GGA-PBE gives a sheet of NbWS4 [Cm] (1 layer) a work function φ of 5.88 eV.
MACE-MPA-0 (machine-learned potential) gives Cd2TeSe [P-4m2] a highest Gamma-point phonon wavenumber of the calculated cell of 152.6 cm-1 and a formation energy referenced to the F-43m phases of CdTe and CdSe of 16.59 meV per atom.
GGA-PBEsol gives the point defect V_W^× in TiWTaC3 [Imm2] (periodic cell with 30 atoms) a mean density of states in a window of roughly ±0.4 eV centred on EF of 0.284 states/eV per atom.
GGA-PBE predicts that the point defect Pb_In (site 2 of 5) in In5AlAs6 [P1] (site fraction 1/10) (remark: doubtful) has a substitution energy of 1.04 eV.
GGA-PBE predicts that Si6C5Sn [Pmm2] has a mean density of states in a window of roughly ±0.4 eV centred on EF of 0.107 states/eV per atom.
PET-OMAD-S (machine-learned potential) predicts that YSc2AlN4 [Pmmm] has an E_f of -1.73 eV/atom.
DFT-LDA predicts that a 2D form of Zr2N2ClBr [R3m] (3-layer stack) (remark: doubtful) has a CBM depth below vacuum of 5.67 eV.
HSE06@PBE predicts that Sb4S3Te3 [P21/m] has a computed band gap of 0.82 eV.
DFT-LDA gives the point defect As_Sn (site 1 of 2) in SnGe3 [Pmn21] (site fraction 1/8) a substitution energy of 0.28 eV.
In the lab, the (10-10) surface of ZnO (P63mc) shows an ionisation energy of 7.82 eV ((10-10) face). HSE06@PBE predicts that ZnO(10-10) surface (8.5 Å thick) has an ionization energy of 7.24 eV.
r2SCAN meta-GGA predicts that wurtzite-derived ZnSiN2(100) surface (5.2 Å thick) has a mean NN distance of 1.714 Å, a vertical distance between the film's topmost and bottommost nuclei of 3.648 Å and a shortest interatomic distance d_min of 1.645 Å.
GGA-PBE gives the point defect V_As^× (site 4 of 6) in InGa3Al2As6 [P3m1] (periodic cell with 36 atoms) an average nearest-neighbor outward relaxation at the defect site of -0.149 Å and a largest host-atom relaxation distance of 0.722 Å.
PBEsol+D3 predicts that the point defect Zn_Li^× in Li6ZnCl8 [Fm-3m] (periodic cell with 30 atoms) (remark: doubtful) has a total magnetic moment per cell of 0.000 μB and a maximum local spin moment of 0.000 μB.
GGA-PBEsol gives Ga3PSb2(100) surface [Imm2] (6.2 Å thick) a work function φ of 4.86 eV.
In the lab, ZnSb2O6 (P42/mnm) shows a = 4.66, c = 9.24 Å (tetragonal) and a density of 6.75 g/cm³ (tetragonal, C4 type). GGA-PBEsol gives trirutile ZnSb2O6 a lattice parameter a of 4.697 Å, a unit-cell parameter c of 9.350 Å, a density ρ of 6.518 g/cm^3, a mean NN distance of 2.006 Å and a shortest interatomic distance d_min of 1.995 Å.
As measured, Fe2O3 (haematite, R-3c) has a mean surface energy of 1.357 J/m² (surface free energy in vacuo). rigid-ion Morse (force field) gives Fe2O3(0001) surface [R-3c] (6.6 Å thick) a surface energy per unit area of 3.59 J m⁻².
GGA-PBEsol gives a slab model of the (100) surface of AgIn (thickness t ≈ 7 Å (ordered-cell indices)) a mean density of states in a window of roughly ±0.2 eV centred on EF of 0.396 states/eV per atom.
DFT-LDA gives TaNBr [P3m1] a computed band gap of 0.00 eV.
r2SCAN meta-GGA predicts that the point defect As_Sn in alpha-Sn (site fraction 1/32) (remark: doubtful) has a substitution energy of 0.36 eV.
GGA-PBEsol gives the point defect V_Si^× (next to 3 Ge and 1 Si) in SnGe2Si2 [Cm] (30-atom cell, μi = μi(pure element)) a defect formation enthalpy ΔHf of 1.89 eV.
HSE06@PBE gives Ca2NH(10-10) surface [P-3m1] (6.0 Å thick) a CBM depth below vacuum of 1.30 eV.
SevenNet-0 (machine-learned potential) predicts that a neutral Se vacancy in wurtzite ZnSe [P63mc] (36-atom cell, Se-rich) has a defect formation enthalpy ΔHf of 3.67 eV.
GGA-PBE gives Ca2NF(11-20) surface [R-3m] (5.3 Å thick) a surface energy per unit area of 1.25 J m⁻².
PET-OMat-S (machine-learned potential) predicts that the point defect La_Ce in CeCo2Si2 [I4/mmm] (site fraction 1/5) has a substitution energy of 0.28 eV.
PBE+D3(BJ) gives In3PSb2(100) surface [I-4m2] (4.5 Å thick) (remark: doubtful: it includes the strain energy of another functional's geometry) a surface energy per unit area of 0.53 J m⁻².
GGA-PBEsol gives orthorhombic InS(010) surface (5.3 Å thick) a surface energy per unit area of 0.61 J m⁻².
When TiO2 (P42/mnm) is measured, the volume is 10.41 Å³/atom (diffraction). rigid-ion Morse (force field) predicts that rutile TiO2 [P42/mnm] has a volume per atom of 10.5 Å3/atom.
PBE+D3(BJ) predicts that the point defect Ta_Nb in NbWO4 [P-6m2] (site fraction 1/4) has a lattice parameter a of 2.893 Å, a unit-cell parameter c of 9.869 Å, a mean dopant–neighbour distance over the 6 closest atoms of 2.043 Å and a relative change in volume per atom of 0.176 %.
PBE+D3 gives the point defect V_Ga^× (site 2 of 6) in Ga6PAs2Sb3 [Pm] (24-atom cell, μi = μi(pure element)) (remark: doubtful: it includes the strain energy of another functional's geometry) a defect formation enthalpy ΔHf of 1.47 eV.
GGA-PBE gives Ta2NbC3(001) surface [Immm] (14.2 Å thick) a mean density of states in a window of roughly ±0.2 eV centred on EF of 0.420 states/eV per atom.
GGA-PBE gives InGaO3 [R3c] (remark: doubtful: it includes the strain energy of another functional's geometry) an E_f of -1.64 eV/atom.
Experimentally, InGa3N4 (alloy, P63mc) has a band gap of 2.55 eV (film, 105 nm, 295 K, optical transmission). GGA-PBE gives the point defect Fe_Ga (site 3 of 3) in InGa3N4 [P3m1] (site fraction 1/12) a computed largest energy gap near the Fermi level of 0.325 eV and a computed ε(lowest unoccupied) − ε(highest occupied) of 0.325 eV.